## Cu3Sn (space group P63/mmc)
GGA-PBEsol results
volume: 13.8 Å³/atom
experimental value: Cu3Sn (Cmcm): volume 14.28 Å³/atom (293 K, diffraction)

## tetragonal Al₄AsSb₃ (space group I4̄2m)
GGA-PBEsol results
transverse speed of sound in a polycrystal: 2.740 km/s
elastic Debye temperature: 300.9 K

## MnFePtGa (space group F-43m)
r²SCAN results
density of states within about 0.2 eV of the Fermi level: 1.246 states/eV per atom
mean Fermi velocity: 2.309 10⁵ m/s
spin polarisation near the Fermi level: -70.27 %
largest spin moment on one atom: 3.562 μB

## orthorhombic CsRbTe₂ (space group Pmc2₁), +1% (001) biaxial strain
GGA-PBEsol results
calculated band gap: 1.02 eV